| Compound | Symmetry | System | Method | Remark | Result | observed |
|---|---|---|---|---|---|---|
| Ti2CN | Imm2 | - | PET-OMat-S (machine-learned potential) | - | cell volume per atom 10.3 Å^3/atom | - |
| Ca4Mg7Zn | Amm2 | under biaxial strain of -1% in the (001) plane | PBE+D3(BJ) | - | density of electronic states g(E) within roughly 0.4 eV on either side of the Fermi level 0.651 states/eV per atom | - |
| Y2Sc3InN6 | Cm | under biaxial strain of -1.2% in the (001) plane | GGA-PBE | - | unit cell dimension a 14.28 Å; cell parameter along the b axis 3.276 Å; unit cell dimension c 6.666 Å; D_calc 5.594 g cm⁻³; mean distance to the closest neighbouring atom 2.273 Å; shortest Sc–neighbor distance in the first coordination shell 2.243 Å | - |
| tetragonal strontium dicarbide | I4/mmm | - | PET-OMAD-S (machine-learned potential) | - | cell volume per atom 18.4 Å^3/atom | volume 19.09 Å³/atom (diffraction) |
| VNi3GeSi3 | Pm | - | LDA | - | ΔE_f -0.41 eV atom⁻¹ | - |
| DyHf2Zr | Pmm2 | - | MACE-MPA-0 (machine-learned potential) | - | cell volume per atom 24.3 Å^3/atom | - |
| Hf2TiVO8 | Pm | - | PET-OMat-S (machine-learned potential) | without LO-TO splitting | top zone-centre optical mode 976 cm-1 | - |
| Cd2Bi | Fmmm | - | GGA-PBE | - | density of electronic states g(E) within roughly 0.2 eV on either side of the Fermi level 0.456 states/eV per atom; relative energy vs. the P6/mmm polymorph -39.77 meV/atom | - |
| NiCu2 | I4/mmm | - | GGA-PBEsol | - | ΔE_f 0.01 eV atom⁻¹ | - |
| MgCdZn3S5 | R3m | - | MACE-MPA-0+D3(BJ) (machine-learned potential) | - | B_0 69 GPa | - |
| In2PAs | P-4m2 | - | revTPSS | doubtful: the gap is so narrow that the bands may be inverted | directional harmonic mean hole mass ⟨1/m_h*⟩⁻¹ 0.058 m_e | - |
| TaSbO5 | Amm2 | - | LDA | doubtful: it includes the strain energy of another functional's geometry | ΔE_f -2.34 eV atom⁻¹ | - |
| AgSbCl4 | C2/m | +3% biaxial strain in the (100) plane, other dimensions held | PBE+D3(BJ) | - | strain-induced change in total energy 5.964 meV/atom; average in-plane normal stress (+ tensile, − compressive) 1.266 GPa | - |
| W3TiS6Se2 | P3m1 | - | LDA | doubtful: it includes the strain energy of another functional's geometry | ΔE_f -0.98 eV atom⁻¹ | - |
| PtCo3Si4 | Amm2 | +1.12% shear, axes [100] and [001] | GGA-PBEsol | - | net spin moment 0.17 μB per atom | - |
| GeSSe | P3m1 | - | r2SCAN+rVV10 | - | B_0 39 GPa | - |
| AgBSi | P63/mmc | - | GGA-PBE | - | density of electronic states g(E) within roughly 0.2 eV on either side of the Fermi level 0.146 states/eV per atom | - |
| BiNbTe4 | Imma | under biaxial strain of +1% in the (010) plane | optB88-vdW | - | calculated energy gap 0.00 eV | - |
| Zr5CuPb3 | P63/mcm | at p = 2 GPa | EAM (force field) | doubtful: it relaxed to a cell whose proportions differ from the given one's by over 8%; without LO-TO splitting | top zone-centre optical mode 229 cm-1 | - |
| rutile titania | P42/mnm | - | GGA-PBE | doubtful: it includes the strain energy of another functional's geometry | ΔE_f -2.99 eV atom⁻¹ | formation enthalpy -218 kcal/mol (rutile, 298 K) |
| BeHg2S2Se | P3m1 | - | MACE-MPA-0 (machine-learned potential) | - | ΔE_f -0.31 eV atom⁻¹ | - |
| Al2AsSb | C222 | - | GGA-PBEsol | - | B_0 62 GPa | - |
| BaMnPbBi | Imm2 | [001] axis strained by +3.6%, remaining dimensions unchanged | GGA-PBE | - | density of electronic states g(E) within roughly 0.2 eV on either side of the Fermi level 0.602 states/eV per atom; spin polarization ratio near the Fermi energy -1.38 %; maximum site-projected spin moment 3.870 μ_B; strain-induced change in total energy 3.887 meV/atom; σ_uniaxial (tensile > 0) 1.150 GPa | - |
| HgTe | F-43m | - | r²SCAN | - | cell volume per atom 35.5 Å^3/atom | volume 33.50 Å³/atom (diffraction) |
| NaCu7O4 | C2/m | - | GGA-PBEsol | - | m_e* 1.76 m_e | - |
| lanthanum lutetium oxide (LaLuO3) | P3m1 | under biaxial strain of +3% in the (0001) plane | GGA-PBEsol | - | unit cell dimension a 3.858 Å; unit cell dimension c 16.97 Å; D_calc 8.239 g cm⁻³; mean distance to the closest neighbouring atom 2.309 Å; shortest Lu–neighbor distance in the first coordination shell 2.120 Å; longest Lu–neighbour distance in the first coordination sphere 2.284 Å | - |
| orthorhombic silicon diselenide | - | - | r2SCAN+D3(BJ) | - | cell volume per atom 27.8 Å^3/atom | volume 28.25 Å³/atom (diffraction) |
| Y5Bi3 | P63/mcm | - | PET-OMAD-S (machine-learned potential) | - | minimum optical phonon frequency ω_min at the Γ point (imaginary modes negative) 59.12 cm-1 | - |
| lanthanum copper oxysulfide (LaCuOS) | P4/nmm | - | GW (G0W0 from PBE) | - | calculated min. direct gap 2.500 eV | band gap 3.14 eV (tetragonal, direct) |
| GaIn2N2As | P3m1 | - | TPSS | doubtful: it includes the strain energy of another functional's geometry | ΔE_f 0.03 eV atom⁻¹ | - |
| Ge2Sc2Te5 | P-3m1 | +1% strain applied along the [1-100] axis | LDA | - | calculated min. direct gap 0.622 eV | - |
| Ge5Si3 | P3m1 | at p = 2 GPa | PBE0 | - | calculated energy gap 1.55 eV | - |